Computed values

[HSEsol] CdCl2-type cobalt dichloride: spin moment of cobalt = 2.66 μ_B; vs observed: ordered moment = 3.1 μB (rhombohedral, for Co, neutron diffraction)
[revPBE] Heusler Co₂MnSn: spin moment of cobalt = 0.99 μ_B, spin moment of manganese = 3.21 μ_B; vs observed: ordered moment = 0.75 μB (L2_1, for Co), ordered moment = 3.6 μB (L2_1, for Mn)
[vdW-DF3-opt2] Co₂B (dicobalt boride) (#140): spin moment of cobalt = 0.99 μ_B; vs observed: ordered moment = 0.8 μB (tetragonal CuAl2-type, for Co)
[PBE] Heusler Co₂FeSi: spin moment of cobalt = 1.38 μ_B, spin moment of iron = 2.79 μ_B; vs observed: ordered moment = 1.2 μB (L2_1 full Heusler, for Co, 300 K, XMCD at L2), ordered moment = 2.6 μB (L2_1 full Heusler, for Fe, 300 K, XMCD at L2)
[OFR2] hcp cobalt: spin moment of cobalt = 1.72 μ_B; vs observed: ordered moment = 1.71 μB (powder, for Co)
[rVV10] L21 Co₂FeGe: spin moment of cobalt = 1.40 μ_B, spin moment of iron = 2.82 μ_B; vs observed: ordered moment = 2.56 μB (for Fe, 5 K, powder neutron diffraction)
[HSE06] Al₅Co₂ (#194): spin moment of cobalt = 0.00 μ_B
[r2SCAN+D3] Cu2CoSnS4 (I-42m): spin moment of cobalt = 2.21 μ_B
[PBE0] RbCoF3 (Pm-3m): spin moment of cobalt = 2.66 μ_B; vs observed: RbCoF3 (phase not stated): ordered moment = 3 μB (for Co, 4.2 K)
[HSEsol] garnet-type Al₂Co₃O₁₂Si₃: spin moment of cobalt = 2.68 μ_B
[RPBE] α-cobalt diiodide (remark: it relaxed far from the starting structure): spin moment of cobalt = 2.39 μ_B
[LAK] Co₂Si (dicobalt silicide) (#62): spin moment of cobalt = 1.50 μ_B